DFT results

When orthorhombic Ti5Co6Ni [Immm] is calculated with PET-OMat-S (machine-learned potential), the K_0 is 175 GPa.

We ran DFT-HSE06 on Ge substituting for W in ZnWO4 [P2/c] (1 in 4) (remark: doubtful) and found that its calculated largest energy gap near the Fermi level is 2.151 eV.

When a hexagonal Zr4GaSnC2(11-20) slab [P-6m2] (t_film = 5.0 Å) is calculated with DFT-HSE06, the calculated bandgap is 0.00 eV.

We ran MACE-MPA-0 (machine-learned potential) on a neutral Si vacancy (site 2 of 2) in ZrSi3O8 [Cmmm] (24-atom cell, from the pure elements) and found that its formation energy is 11.12 eV.

When rhombohedral Zn2HfSiO6 [R3] is calculated with MS2 (remark: doubtful: it includes the strain energy of another functional's geometry), the mixing energy relative to ZnHfO3 and ZnSiO3 in the R3c structure is -11.21 meV/atom.

We ran DFT-HSE06 on hafnium on the tantalum site (Hf_Ta) in orthorhombic TaV2Si6 [C222] (substituted fraction x = 1/4) and found that its substitution energy E_sub is 0.43 eV.

When a neutral potassium interstitial (K_i) in tetragonal KCuC2 [P4_2/mmc] (supercell size: 32 atoms) is calculated with mBEEF, the calculated largest energy gap near the Fermi level is 1.980 eV and the calculated energy gap between occupied and unoccupied states is 0.000 eV.

When a neutral tellurium monovacancy (V_Te) (site 3 of 5) in monoclinic Bi3SbSTe5 [Cm] (supercell size: 30 atoms) is calculated with HSE06+D3(BJ), the calculated largest energy gap near the Fermi level is 0.364 eV and the calculated energy gap between occupied and unoccupied states is 0.307 eV.

When a neutral gold monovacancy (V_Au) (next to 6 Ag and 6 Au) in tetragonal Au3Ag2 [P4/m] (30-atom host supercell, Au-rich regime) is calculated with PET-OMAD-S (machine-learned potential), the formation energy is 0.96 eV.

We ran DFT-PBEsol on a neutral rhodium monovacancy (V_Rh) in hexagonal Rh3Co [P6_3/mmc] (supercell size: 24 atoms) and found that its N(E) within ~0.4 eV of E_F is 1.445 states/eV per atom, its electron spin polarization in an energy window around E_F is 3.97 %, its cell spin magnetic moment is 18.3 μ_B and its maximum local spin moment is 1.946 μ_B.

When Pd4Ag5 [I4/mmm] is calculated with HSE12s, the N(E) within ~0.2 eV of E_F is 0.210 states/eV per atom.

We ran r²SCAN+rVV10 on a sheet of δ-GaSe [P63mc] (2 layers) and found that its electron affinity is 3.70 eV. As measured, GaSe (phase not stated) has an electron affinity of 3.35 eV.

We ran DFT-HSE06 on orthorhombic Sr4Fe4O11 [Cmmm] (remark: not the ground state) and found that its N(E) within ~0.4 eV of E_F is 0.002 states/eV per atom and its maximum local spin moment is 4.093 μ_B. When it is measured, the ordered moment is 3.55 μB (for Fe, the largest, as the other Fe site stays paramagnetic).

When a neutral Ge-on-P antisite in NaGeP [P63mc] (24-atom cell, from the pure elements) is calculated with DFT (LDA) (remark: doubtful: it includes the strain energy of another functional's geometry), the formation energy is 0.98 eV.

When rhombohedral silver indium diselenide [R-3m] is calculated with WC, the N(E) within ~0.4 eV of E_F is 0.358 states/eV per atom.

When Rh2B [Pnnm] is calculated with PBEsol+DMFT, the largest persistent d-electron local moment in the paramagnet is 0.114 μ_B, the largest unscreened (instantaneous) d-shell local moment is 1.274 μ_B and the mass enhancement factor is 1.203.

We ran SG4 on the (110) surface of Ti6C3N2 [C2/m] (8.7 Å film) (remark: doubtful: it includes the strain energy of another functional's geometry) and found that its γ_surf is 3.00 J/m^2.

We ran DFT-r2SCAN on K2Na2CuPdS4 [Cm] and found that its volume is 22.2 Å3/atom.

When a sheet of VPt2SSe5 [Cm] (1 layer) is calculated with HSE06+D3(BJ) (remark: doubtful: this k-mesh is coarse for a metal), the electron affinity is 4.78 eV.

We ran DFT-PBEsol on neutral antisite antimony on the hafnium sublattice (Sb_Hf) in monoclinic Ca2HfZrSb4 [P2/m] (supercell size: 32 atoms) and found that its N(E) within ~0.4 eV of E_F is 0.268 states/eV per atom.

We ran DFT-HSE06 on monoclinic IrCo5 [Cm] and found that its N(E) within ~0.2 eV of E_F is 0.318 states/eV per atom, its electron spin polarization in an energy window around E_F is -16.74 % and its maximum local spin moment is 2.085 μ_B.

We ran DFT-r2SCAN on trigonal Y3Zr2N4 [P-3m1] and found that its N(E) within ~0.4 eV of E_F is 0.381 states/eV per atom.

We ran PET-OMat-S (machine-learned potential) on tetragonal Sc4AgZn [P4/mmm] and found that its ΔE_f is -0.19 eV atom⁻¹.

When a trigonal Hg2Zn2S3Te(11-20) slab [P3m1] (t_film = 10.1 Å) is calculated with DFT-HSE06, the calculated bandgap is 1.44 eV.